Simulation summary

When beta-trisilicon tetranitride (P63 before optimization) is calculated with PW91, the formation energy is -1.25 eV per atom. Measurements on Si3N4 (P63/m) find a formation enthalpy of -828 kJ/mol (powder, 298.15 K, fluorine combustion calorimetry).
We ran PET-OMat-S (machine-learned potential) on ordered GaP0.5Sb0.5 in R3m and found that its formation energy is -0.20 eV per atom.
We ran r2SCAN meta-GGA on K2O8ScTa2 in P4/mmm (remark: doubtful: it includes the strain energy of another functional's geometry) and found that its formation energy is -2.53 eV per atom.
We ran DFT (PBEsol) on GeO6Ti2 in C2 and found that its formation energy is -2.59 eV per atom.
When MoSeTe in P-6m2 is calculated with PET-OMat-S+D3(BJ) (machine-learned potential), the formation energy is -0.46 eV per atom.
When In3Sn in Pmmn is calculated with MACE-MPA-0 (machine-learned potential), the formation energy is 0.02 eV per atom.
We ran DFT (PBE) on ordered AlP0.5As0.5 in R3m and found that its formation energy is -0.55 eV per atom.
When Cd2MgTe4Zn in Cm is calculated with optB88-vdW (remark: doubtful: it includes the strain energy of another functional's geometry), the formation energy is -0.54 eV per atom.
When Pb4C3Ge in P63mc is calculated with DFT-LDA, the formation energy is 1.25 eV per atom.
When AlCoPtTi in Pmmm is calculated with DFT (PBE), the formation energy is -0.68 eV per atom.
When tetragonal BaTiO3 in P4mm is calculated with MACE-MPA-0 (machine-learned potential), the formation energy is -3.23 eV per atom. Measurements on it find a formation enthalpy of -1659.8 kJ/mol (298 K).
We ran MACE-MPA-0+D3(BJ) (machine-learned potential) on In5As3Sb2 in R3m and found that its formation energy is -0.10 eV per atom.
When H2Li2OSe in Pm is calculated with PBE+D3(BJ), the formation energy is -1.03 eV per atom.
We ran SevenNet-l3i5 (machine-learned potential) on CMoNNb in P3m1 and found that its formation energy is -0.21 eV per atom.
We ran DFT (PBEsol) on MnPtAgGa in F-43m and found that its formation energy is -0.19 eV per atom.
When C2NbW in Pmm2 is calculated with LAK, the formation energy is -0.12 eV per atom.
When As2CaPd2 in I4/mmm is calculated with MACE-MPA-0 (machine-learned potential), the formation energy is -0.75 eV per atom.
When zinc blende Sn0.5Ge0.5 is calculated with PET-OMat-S (machine-learned potential), the formation energy is 0.03 eV per atom.
We ran r2SCAN meta-GGA on MoSi6W2 in C2/m and found that its formation energy is -0.37 eV per atom.
When Cl3Na2P3Ta2 in Amm2 is calculated with PET-OMat-S (machine-learned potential), the formation energy is -0.60 eV per atom.
When Cl3Cs2Fe2I3 in Cm is calculated with DFT (PBE), the formation energy is -1.07 eV per atom.
When CNNbTi in P4/mmm is calculated with WC, the formation energy is -1.36 eV per atom.
We ran LAK on As4B2GaIn in P4/mmm (remark: doubtful: it includes the strain energy of another functional's geometry) and found that its formation energy is 0.94 eV per atom.
When GdIrC4 in Pbam is calculated with PBE+U, the formation energy is 0.36 eV per atom.